Simulation summary

Task: estimate the r2SCAN+SOC result for LiBiTi$_2$O$_6$ (space group R3) ((0001)-plane biaxial strain: -1%).
Answer: cell volume per atom 11.3 A^3/atom

Task: estimate the MACE-MPA-0 (machine-learned potential) result for cubic BaMoO$_3$ ((110)-plane biaxial strain: +2%).
Answer: cell volume per atom 14.6 A^3/atom

Task: estimate the SevenNet-l3i5 (machine-learned potential) result for cadmium hexafluorozirconate (space group R-3m).
Answer: cell volume per atom 10.1 A^3/atom

Task: estimate the vdW-DF-cx result for ZrTiN$_2$ (space group P4/mmm).
Answer: cell volume per atom 10.8 A^3/atom

When unstrained BaTiO3 (P4mm) is measured, the volume is 12.81 Å³/atom (298 K, diffraction).
Task: estimate the vdW-DF-C09 result for tetragonal barium titanium oxide (space group P4mm) (under uniaxial strain of -1% in the [001] direction).
Answer: cell volume per atom 12.7 A^3/atom

Task: estimate the PBE+D3(BJ) result for In2SeS (space group P-6m2) (at 0.5 GPa).
Answer: cell volume per atom 27.3 A^3/atom

As measured, LiF (Fm-3m) has a volume of 8.17 Å³/atom (diffraction).
Q: What does GGA-PBEsol give for lithium fluoride (space group Pm-3m)?
A: The cell volume per atom is 8.1 A^3/atom.

Experiment gives Ni (Fm-3m) a volume of 10.94 Å³/atom (293 K, diffraction).
Task: estimate the r²SCAN result for nickel.
Answer: cell volume per atom 10.5 A^3/atom

Task: estimate the rigid-ion Morse (force field) result for Zn$_2$Al$_2$O$_5$ (space group P6$_3$/mmc) (under 4 GPa).
Answer: cell volume per atom 9.9 A^3/atom

Task: estimate the GGA-PBE result for cubic Laves phase CaPd$_2$.
Answer: cell volume per atom 19.3 A^3/atom

Task: estimate the GGA-PBEsol result for Cu$_3$Al (space group Pmmn) ((001)-plane biaxial strain: -3%).
Answer: cell volume per atom 11.6 A^3/atom

Task: estimate the MACE-MPA-0 (machine-learned potential) result for Hg$_2$Sn$_2$S$_2$TeSe (space group Pmm2).
Answer: cell volume per atom 26.9 A^3/atom

Task: estimate the PET-MAD-S 1.6 (machine-learned potential) result for GaAlAs$_2$ (space group Cm) ((100)-plane biaxial strain: +0.8%).
Answer: cell volume per atom 23.2 A^3/atom

Measurements on AgSnF6 (P-1) find a volume of 14.73 Å³/atom (diffraction).
Task: estimate the SevenNet-l3i5 (machine-learned potential) result for AgSnF6 (space group P-1) (remark: doubtful: it relaxed to a cell whose proportions differ from the given one's by over 8%).
Answer: cell volume per atom 16.4 A^3/atom

Task: estimate the PET-OMat-S (machine-learned potential) result for Co$_4$HfZrSi$_4$ (space group Cmmm).
Answer: cell volume per atom 13.5 A^3/atom

Q: What does GGA-PBEsol give for ScInZr2N4 (space group Cmmm)?
A: The cell volume per atom is 11.9 A^3/atom.